Calculated properties

GGA-PBEsol predicts that iron(II) fluoride (space group P4$_2$/mnm) (remark: not the ground state) has a mean density of states in a window of roughly ±0.2 eV centred on E$_F$ of 0.550 states/eV per atom, a spin polarization around the Fermi energy of -100 % and a maximum site-projected spin moment of 3.668 Bohr magnetons. Experiment gives it an ordered moment of 3.93 μB (rutile, single crystal, for Fe, high-energy nonresonant magnetic x-ray diffraction).
GGA-PBE gives Ta$_2$CS (space group R$\bar{3}$m) a mean density of states in a window of roughly ±0.2 eV centred on E$_F$ of 0.326 states/eV per atom, an avg. Fermi velocity v$_F$ of 5.675 10⁵ m/s, a polycrystalline shear modulus in the Voigt-Reuss-Hill approximation of 96.76 GPa, a polycrystalline Young's modulus (Hill) of 250.9 GPa, a C$_{11}$ of 339.2 GPa and a C$_{12}$ of 92.94 GPa.
rVV10 gives SnWS$_2$Se$_2$ (space group P3m1) (in the SnGeS$_2$Se$_2$ lattice) a mean density of states in a window of roughly ±0.2 eV centred on E$_F$ of 0.330 states/eV per atom, a polycrystalline shear modulus in the Voigt-Reuss-Hill approximation of 21.20 GPa, a polycrystalline Young's modulus (Hill) of 52.68 GPa, a C$_{11}$ of 102.0 GPa, a C$_{12}$ of 26.19 GPa and a C$_{13}$ of 13.84 GPa.
PBE+rVV10L predicts that CaSrCuO3 (space group Imm2) has a mean density of states in a window of roughly ±0.2 eV centred on E$_F$ of 0.115 states/eV per atom.